r2SCAN+D3 run on γ-silver(I) iodide finished: unit-cell edge length a = 6.526 Å; vs experimental value: a = 6.49 Å (zincblende (B3))
rev-vdW-DF2 run on L12-ordered CoPt₃ finished: spin moment at the Co site = 1.97 μ_B, spin moment at the Pt site = 0.32 μ_B; vs experimental value: ordered moment = 1.64 μB (for Co, polarized neutron diffraction), ordered moment = 0.26 μB (for Pt, polarized neutron diffraction)
CAM-B3LYP run on Tm₂ZnS₄ (space group Pnma, #62), r²SCAN-relaxed geometry (remark: 4f levels left out) finished: calculated bandgap = 6.17 eV; vs experimental value: band gap = 3.6 eV (olivine type)
DFT-r2SCAN run on α-germanium finished: stiffness matrix element C33 = 126 GPa, stiffness matrix element C44 = 67.3 GPa, stiffness matrix element C66 = 67.3 GPa; vs experimental value: C44 = 66.8 GPa (single crystal, 293 K, high purity)
DFT (LDA) run on Co3Al2Si3O12 (space group Ia-3d) finished: bulk modulus K = 197 GPa
r2SCAN0 run on monoclinic lanthanum dititanate, r²SCAN-relaxed geometry finished: calculated bandgap = 5.55 eV; vs experimental value: band gap = 3.8 eV (monoclinic perovskite)
DFT-HSE06 run on caesium bismuth bromide perovskite finished: calculated lowest direct bandgap = 3.33 eV; vs experimental value: band gap = 2.54 eV (undoped)
r2SCAN+D3 run on barium metal (Ba) (space group Im3̄m, #229) finished: bulk modulus K = 9 GPa; vs experimental value: bulk modulus = 9.3 GPa (quoted experiment)
BEEF-vdW run on cubic perovskite thallium manganese trichloride finished: bulk modulus K = 29 GPa
PBE+D3 run on calomel (dimercury dichloride) finished: unit-cell edge length a = 4.492 Å, unit cell dimension c = 11.012 Å; vs experimental value: a = 4.45, c = 10.89 Å (calomel, tetragonal)
PBE+D3 run on C15 YFe₂ (space group Fd3̄m, #227) finished: formation energy = -0.10 eV per atom
optB86b-vdW run on YNiSb (space group F-43m) finished: unit-cell edge length a = 6.312 Å; vs experimental value: a = 6.312 Å (diffraction)
revPBE+D3 run on Ba3V4O13 (space group C2/c) finished: unit-cell edge length a = 15.947 Å, cell parameter along the b axis = 8.907 Å, unit cell dimension c = 10.281 Å, ∠(a, c) = 111.00 degrees; vs experimental value: a = 16.107, b = 8.949, c = 10.171 Å (powder XRD, on the paper's own axes)
SCAN run on Cu3Mg(OH)6Cl2 (space group P-3m1) finished: sound velocity, longitudinal = 5.08 km/s, transverse sound velocity = 2.92 km/s, θ_D = 431 K
PBE0 run on α-cuprous azide finished: formation energy = 0.62 eV per atom; vs experimental value: formation enthalpy = 66.7 kcal/mol (298 K)
vdW-DF3-opt2 run on C15 ZrZn₂ finished: unit-cell edge length a = 7.334 Å; vs experimental value: a = 7.41 Å (cubic)